DFT results

Task: estimate the PBEsol result for cubic intermetallic Mo3Ni (space group No. 221).
Answer: volume per atom 14.0 Å³ per atom

Q: What does PET-OMAD-S (machine-learned potential) give for cubic hafnium nickel germanide (HfNiGe) (space group No. 216)?
A: The arithmetic mean of the Voigt and Reuss shear moduli is 72.98 GPa, the Hill Young's modulus EH is 187.7 GPa, the elastic tensor component C11 is 246.1 GPa, the elastic tensor component C12 is 96.37 GPa, the elastic tensor component C44 is 71.77 GPa and the maximum phonon frequency at Γ (simulation cell) is 246.1 cm-1.

Q: What does WC give for cubic aluminum antimonide (space group No. 216)?
A: The calculated min. direct gap is 1.465 eV.
As measured, AlSb (F-43m) has a smallest direct gap of 2.22 eV (zincblende).

Q: What does PET-OMAD-S (machine-learned potential) give for TiRuIrAl (space group F-43m) (remark: without LO-TO splitting)?
A: The ω_max(Γ) is 324 cm-1.

Task: estimate the PBEsol result for rock-salt silver bromide.
Answer: Poisson's ratio (Voigt–Reuss–Hill average) 0.406, longitudinal sound speed in the polycrystalline material 3.124 km s⁻¹, polycrystalline transverse sound velocity 1.245 km s⁻¹ and Debye temperature from elastic wave velocities 148.1 K
As measured, it has a Poisson's ratio of 0.401 (isotropic-solid value), a longitudinal speed of sound of 3.06 km/s (low temperature, LA phonon velocity near zone centre) and a Debye temperature of 140 K (calorimetric).

Task: estimate the PBE result for w-boron nitride (space group No. 186) (remark: without LO-TO splitting).
Answer: ω_max(Γ) 1111 cm-1
Experiment gives BN (hexagonal, AA' stacking, P63/mmc) a highest zone-centre phonon of 1366 cm⁻¹ (Raman spectroscopy).

Q: What does PBE give for cubic intermetallic TaWMo2 (space group No. 225)?
A: The volume per atom is 16.3 Å³ per atom.

Task: estimate the r2SCAN result for cubic palladium ruthenium germanide (PdRuGe) (space group No. 216).
Answer: volume per atom 15.8 Å³ per atom

Task: estimate the revPBE+D3(BJ) result for cubic ordered AlSb0.25As0.75 (space group No. 215).
Answer: electron effective mass 0.17 m_e

Task: estimate the PBEsol result for hexagonal intermetallic Cu3Sn (space group No. 194).
Answer: basal-plane resistivity due to electron-phonon scattering at 300 K 7.218 μΩ cm, phonon resistivity ρph parallel to c at T = 300 K 6.075 μΩ cm, electron-phonon coupling constant λ 0.288 and mean free path le of conduction electrons at 300 K 15.00 nm
As measured, Cu3Sn (Cmcm) has a resistivity of 8.93 μΩ cm (polycrystal, 295 K, van der Pauw). As measured, Cu3Sn (phase not stated) has a resistivity of 8.9 μΩ cm.

Task: estimate the LDA result for trigonal Hf2NbCN2 (space group No. 156).
Answer: calculated Eg 0.00 eV

Q: What does LDA give for MgSe (space group Cmc21)?
A: The volume per atom is 25.3 Å³ per atom.

Task: estimate the PBEsol result for rock-salt barium selenide (space group No. 225) (-2% (001) biaxial strain).
Answer: bulk elastic modulus 47 GPa
In experiments on unstrained BaSe (rock-salt, Fm-3m), the bulk modulus is 36 GPa.

Q: What does PBEsol give for tetragonal ordered Ga0.25Al0.75As (space group No. 115)?
A: The hole effective mass (harmonic mean over directions) is 0.195 m_e, the arithmetic mean of the Voigt and Reuss shear moduli is 40.27 GPa, the Hill Young's modulus EH is 101.8 GPa, the elastic tensor component C11 is 133.3 GPa and the elastic tensor component C12 is 28.44 GPa.

Task: estimate the PBEsol result for hexagonal close-packed rhenium (P = 8 GPa).
Answer: volume per atom 14.3 Å³ per atom
As measured, Re (P63/mmc) at ambient pressure has a volume of 14.71 Å³/atom (diffraction).

Q: What does PET-MAD-S 1.6 (machine-learned potential) give for tetragonal ordered Sc0.5In0.5N (space group No. 115) (-1.2% [001] uniaxial strain)?
A: The direction-averaged lattice contribution to the thermal conductivity at 300 K is 62.13 W m-1 K-1, the 300 K lattice thermal conductivity (LTC) transverse to the c axis is 70.43 W m-1 K-1, the lattice thermal conductivity in the c direction at 300 K is 45.52 W m-1 K-1 and the average lattice thermal conductivity of the isotopically pure crystal at 300 K is 62.47 W m-1 K-1.

Task: estimate the PBE result for zinc-blende AlAs (space group F-43m) (+4.5% uniaxial strain along [001]) (remark: without LO-TO splitting).
Answer: ω_max(Γ) 341 cm-1
Experiment gives unstrained AlAs (zinc blende, F-43m) a highest zone-centre phonon of 363 cm⁻¹ (Raman).

Task: estimate the r2SCAN result for hexagonal close-packed yttrium (+1.5% (0001) biaxial strain).
Answer: volume per atom 34.3 Å³ per atom
In the lab, unstrained Y (P63/mmc) shows a volume of 33.18 Å³/atom (diffraction).

Q: What does LDA give for Ru2CuAl (space group I-4m2)?
A: The calculated Eg is 0.00 eV.

Q: What does MACE-MPA-0 (machine-learned potential) give for face-centered cubic gold (+3% (110) biaxial strain, out-of-plane dimension fixed)?
A: The energy relative to the unstrained structure is 25.57 meV per atom and the average of the two in-plane principal stresses (tension taken as positive) is 6.893 GPa.

Task: estimate the PBE result for trigonal SrGaSiH (space group No. 156) (-1% (0001) biaxial strain).
Answer: volume per atom 18.9 Å³ per atom
As measured, unstrained SrGaSiH (P3m1) has a volume of 19.00 Å³/atom (diffraction).

Q: What does LDA give for C15 RbBi2?
A: The calculated Eg is 0.00 eV.
Measurements on it find a band gap of 0 eV (a metal, no gap).

Task: estimate the PBE result for rock-salt sodium chloride.
Answer: Poisson's ratio (Voigt–Reuss–Hill average) 0.250, longitudinal sound speed in the polycrystalline material 4.510 km s⁻¹, polycrystalline transverse sound velocity 2.605 km s⁻¹ and Debye temperature from elastic wave velocities 301.9 K
In experiments on NaCl (Fm-3m), the Poisson's ratio is 0.256 (300 K, isotropic aggregate average, from elastic constants), the longitudinal speed of sound is 4580 m/s (rock salt, 283 K, natural rock salt sample), the transverse speed of sound is 2.611 km/s (rock salt, 298 K, Hill average of measured single-crystal constants, ultrasonic pulse) and the Debye temperature is 278 K (NaCl type, diffraction, from X-ray Debye-Waller factors).

Q: What does PBEsol give for B1 strontium oxide?
A: The arithmetic mean of the Voigt and Reuss shear moduli is 59.45 GPa, the Hill Young's modulus EH is 147.2 GPa, the elastic tensor component C11 is 185.4 GPa, the elastic tensor component C12 is 47.92 GPa and the elastic tensor component C44 is 53.95 GPa.
In experiments on SrO (Fm-3m), the shear modulus is 59 GPa (cubic, polycrystal, 293 K), the Young's modulus is 143 GPa (cubic, polycrystal, 293 K), the C11 is 173 GPa (NaCl type, single crystal, 298 K), the C12 is 43.5 GPa (cubic, single crystal, 300 K) and the C44 is 58 GPa.

Task: estimate the PBEsol result for antifluorite Mg2Sn (space group Fm-3m).
Answer: arithmetic mean of the Voigt and Reuss shear moduli 29.02 GPa, Hill Young's modulus EH 71.49 GPa, elastic tensor component C11 80.87 GPa, elastic tensor component C12 26.17 GPa, elastic tensor component C44 30.19 GPa and maximum phonon frequency at Γ (simulation cell) 286.1 cm-1
When it is measured, the shear modulus is 34.2 GPa (single crystal, isotropic average of measured single-crystal elastic constants), the C11 is 82.4 GPa (300 K), the C12 is 20.8 GPa (300 K) and the C44 is 36.6 GPa.

Task: estimate the SevenNet-0 (machine-learned potential) result for cubic lanthanum dihydride (+1% (001) biaxial strain).
Answer: energy relative to the unstrained structure 0.596 meV per atom and average of the two in-plane principal stresses (tension taken as positive) 0.643 GPa

Task: estimate the r2SCAN result for wurtzite boron phosphide (P = 4 GPa).
Answer: electron effective mass 0.33 m_e
When BP (zincblende, F-43m) at ambient pressure is measured, the electron mass is 0.67 m_e (300 K).

Q: What does PBEsol give for zinc-blende cadmium telluride?
A: The hole effective mass (harmonic mean over directions) is 0.136 m_e, the arithmetic mean of the Voigt and Reuss shear moduli is 13.89 GPa, the Hill Young's modulus EH is 37.48 GPa, the elastic tensor component C11 is 52.60 GPa, the elastic tensor component C12 is 35.92 GPa and the elastic tensor component C44 is 19.55 GPa.
In experiments on CdTe (F-43m), the hole mass is 0.72 mₑ (of the heavy hole), the shear modulus is 14.2 GPa, the Young's modulus is 38.4 GPa, the C11 is 55.7 GPa (zincblende, 77 K), the C12 is 36.5 GPa (zinc blende) and the C44 is 20.95 GPa (zincblende, 77 K).

Task: estimate the PBEsol result for SiSn (space group P-6m2) (+1.5% biaxial strain in the (0001) plane).
Answer: Debye temperature from elastic wave velocities 307.2 K

Q: What does GFN1-xTB (tight binding) give for hexagonal diamond Si (space group P63/mmc) (+1.5% shear strain between [1-100] and [11-20]) (remark: without LO-TO splitting)?
A: The ω_max(Γ) is 441 cm-1.
Measurements on unstrained Si (4-layer polytype, P63/mmc) find a highest zone-centre phonon of 516 cm⁻¹ (powder, Raman at room temperature).

Q: What does PBEsol give for TiGe3 (space group I4/mmm)?
A: The lowest ω_opt(Γ) (< 0 if imaginary) is 47.72 cm-1.

Task: estimate the PET-OMAD-S+D3(BJ) (machine-learned potential) result for rhombohedral ordered Sc0.25Al0.5Ga0.25N (space group No. 166).
Answer: volume per atom 9.1 Å³ per atom